Computed values

Task: estimate the SevenNet-0 (machine-learned potential) result for Al4Ni3Ag (R-3m, rhombohedral).
Answer: mean atomic volume 13.9 A^3/atom

Q: What does r²SCAN+rVV10 give for a neutral tellurium vacancy (next to 3 Hf) in HfTiTe4 (P-3m1, trigonal) (pure-element reservoirs, 24-atom supercell) (remark: doubtful: it includes the strain energy of another functional's geometry)?
A: The defect formation energy is 3.12 eV.

Task: estimate the DFT-PBEsol result for a neutral aluminum-on-indium antisite defect in Al3InPAs3 (Pm, monoclinic) (supercell of 32 atoms).
Answer: mean outward relaxation of the nearest neighbours around the defect -0.139 Å and greatest distance moved by any host atom 0.142 Å

Task: estimate the LAK result for In3GaP4 (P-43m).
Answer: calculated energy gap 1.56 eV
In experiments on In0.75Ga0.25P (P63mc), the band gap is 1.6 eV (nanostructure, 10 K, photoluminescence assigned to band-to-band emission).

Task: estimate the DFT-PBE result for the (110) facet of divanadium nitride (V2N) (I41/amd, tetragonal) (d_slab = 7.0 Å).
Answer: density of states within about 0.2 eV of the Fermi energy 0.939 states/eV per atom

Task: estimate the PET-OMat-S (machine-learned potential) result for Bi4S3Se3 (Pm, monoclinic) (remark: doubtful: it includes the strain energy of another functional's geometry).
Answer: formation energy per atom -0.34 eV/atom

Q: What does HSE06@PBE give for the (001) facet of CaC2-type barium peroxide (d_slab = 6.9 Å)?
A: The calculated energy gap is 4.23 eV.

Q: What does HSE03 give for a sheet of H2FeO2 (remark: doubtful: the result may owe much to the strain of another method's geometry)?
A: The electron affinity (EA) is 1.25 eV.

Q: What does DFT-PBEsol give for Sr2ScVO6 (I4/m) (remark: doubtful)?
A: The polycrystalline transverse sound velocity is 3.714 km/s and the Debye temperature from elastic wave velocities is 539.5 K.

Q: What does PBEsol+D3(BJ) give for a lead atom occupying an aluminum lattice site (next to 4 As) in Al4PAs3 (Pmm2, orthorhombic) (substituted fraction x = 1/16) (remark: doubtful: it includes the strain energy of another functional's geometry)?
A: The substitutional energy is 2.18 eV.

Task: estimate the DFT-PBEsol result for Pb substituting for Ga (next to 4 Bi) in InGa2SbBi2 (P3m1) (1 in 8).
Answer: density of states within about 0.4 eV of the Fermi energy 0.160 states/eV per atom

Task: estimate the r²SCAN+rVV10 result for a freestanding sheet of 2H-WSSe (1-layer) (remark: doubtful).
Answer: VBM depth below vacuum 5.31 eV

Task: estimate the DFT-PBEsol result for a neutral hafnium vacancy in Rb2Hf2O5 (P4/mmm, tetragonal) (supercell of 36 atoms) (remark: doubtful: the moment doesn't fit the electron count, so bands are partly filled on this k-mesh).
Answer: calculated maximum bandgap in the neighbourhood of the Fermi energy 2.526 eV and calculated HOMO-LUMO gap 0.000 eV

Q: What does PET-OMAD-S (machine-learned potential) give for the (010) facet of Zr2GaBi (Amm2, orthorhombic) (d_slab = 7.8 Å)?
A: The surface energy is 1.46 J/m².

Task: estimate the DFT-PBE result for a (110) film of Hf2Au (about 9 Å thick).
Answer: work function 3.88 eV

Q: What does WC give for the (010) facet of Sb4Se3Te3 (C2/m, monoclinic) (d_slab = 6.2 Å) (remark: doubtful: the cell's symmetry or starting geometry may have kept it from a lower structure)?
A: The VBM depth below vacuum is 4.62 eV.

Task: estimate the DFT-r2SCAN result for a boron atom occupying an oxygen lattice site (4-fold site) in KNb4O5F (P4/mmm, tetragonal) (substituted fraction x = 1/15).
Answer: density of states within about 0.4 eV of the Fermi energy 0.294 states/eV per atom

Task: estimate the DFT-PBE result for the (001) facet of MnP-type platinum silicide (d_slab = 5.9 Å).
Answer: work function 4.68 eV
Experiment gives PtSi (Pnma) a work function of 5.4 eV (approximate mid-value of reported values).

Q: What does optB86b-vdW give for the (110) facet of fcc hafnium (d_slab = 9.4 Å) (remark: doubtful: it includes the strain energy of another functional's geometry)?
A: The surface energy is 2.00 J/m².

Task: estimate the rVV10 result for a sheet of SnGeBr2I2 (P2/m) (3 layers).
Answer: energy of cleavage 0.27 J/m²

Q: What does GLLB-SC give for a freestanding sheet of Ga4Se3S (Cm, monoclinic) (2 monolayers)?
A: The directionally averaged hole effective mass (harmonic mean) is 2.981 m_0.

Task: estimate the DFT-PBEsol result for an iodine atom occupying a selenium lattice site (next to 2 Ta and 1 Zr) in a sheet of HfZrTaSe6 (substituted fraction x = 1/18) (remark: doubtful).
Answer: work function 4.88 eV

Q: What does MS2 give for Au3Bi (Pmmn, orthorhombic)?
A: The density of states within about 0.2 eV of the Fermi energy is 0.438 states/eV per atom.

Task: estimate the MACE-MPA-0 (machine-learned potential) result for Na4Bi3SbSe8 (R-3m, rhombohedral).
Answer: mean atomic volume 27.3 A^3/atom